First-principles data

Formula, Symmetry, Case, Functional, Remark, Result, measured
wurtzite BeSe, P63mc, +1.5% shear strain between [1-100] and [11-20], GFN1-xTB (tight binding), -, energy relative to the unstrained cell 0.832 meV/atom; shear stress 1.044 GPa, -
Mo₂RhCo, "Pmmm, no. 47", "+3.6% strain along the [001] axis, no transverse cell relaxation", SCAN+rVV10, -, density of states within about 0.2 eV of the Fermi level 0.585 states/eV per atom; mean Fermi velocity 4.864 10⁵ m/s, -
Li₂SrSnTe₄, "I-42m, no. 121", -, PBEsol, -, mean electron mass 0.28 electron masses, -
MoNi₂Ru, "P4/mmm, no. 123", -, HSE06, -, calculated band gap 0.00 eV, -
BeZnTe₂, "P-4m2, no. 115", +0.75% [001] uniaxial strain, HSE06, -, calculated band gap 2.52 eV, -
RbGaH₄, "F-43m, no. 216", -0.5% isotropic strain within the (111) plane, r²SCAN, without LO-TO splitting, top optical phonon 1870 cm⁻¹, -
BaRhO₆I, "P312, no. 149", shear strain of +4.5% between the [11-20] and [0001] directions, PBEsol, -, static permittivity 11.5, -
Ba₃SiS₄O, "R3m, no. 160", -, HSE06, -, energy of formation -2.08 eV per atom, -
bcc vanadium, -, -, PBEsol, -, volume 13.0 Å³ per atom, volume 13.73 Å³/atom (diffraction)
Y2SSe2, Immm, -, PBEsol, -, energy of formation -1.95 eV per atom, -
NaLiTe, "P4/nmm, no. 129", -, PBEsol, -, elastic constant C33 42.07 GPa; elastic constant C44 14.40 GPa; Poisson's ratio (Hill average) 0.252; longitudinal speed of sound in a polycrystal 3.554 km/s; transverse speed of sound in a polycrystal 2.046 km/s; elastic Debye temperature 232.7 K, -
wurtzite-derived magnesium germanium nitride, -, -, LDA, doubtful: it includes the strain energy of another functional's geometry, energy of formation -0.90 eV per atom, -